| Formula | Symmetry | Functional | Bulk modulus K [GPa] | observed |
|---|---|---|---|---|
| Ca2Cu3Zn8Al6 | R-3m | PBEsol | 89 | - |
| barium lutetium indium oxide Ba₃Lu₂In₂O₉ | R3 | r2SCAN | 120 | - |
| Ag₂InGaTe₃Se | P1 | r2SCAN | 46 | - |
| lithium copper gallium sulfide LiCu₂GaS₄ | I-4 | r2SCAN | 63 | - |
| Ba2Sn3O8 | C2/m | r2SCAN | 106 | - |
| LiPd₂Ag₂ intermetallic | P6₃/mmc | PBEsol | 116 | - |
| ZnAlP₂N₅ | Cm | r2SCAN | 145 | - |
| thulium actinium scandium oxide TmAcSc₂O₆ | Pmc2₁ | r2SCAN | 169 | - |
| YSbO₄ | P-1 | r2SCAN | 160 | - |
| cesium manganese oxide Cs₃MnO₄ | Pnma | r2SCAN+U | 30 | - |
| scandium zirconium titanium nitride Sc₂ZrTiN₄ | R-3m | r2SCAN | 242 | - |
| BaWO₄-II | - | r2SCAN | 66 | BaWO4 (scheelite, I41/a): bulk modulus 52 GPa (300 K, powder x-ray diffraction under pressure) |
| YAuPb | F-43m | r2SCAN+rVV10 | 84 | - |
| KNaZnIn₂O₅ | P3m1 | r2SCAN | 109 | - |
| vanadium oxide V₂O₅ | P4/n | r2SCAN+rVV10 | 41 | V2O5 (Pmmn): bulk modulus 50 GPa |
| AgCd2InS4 | Cm | r2SCAN+rVV10 | 59 | - |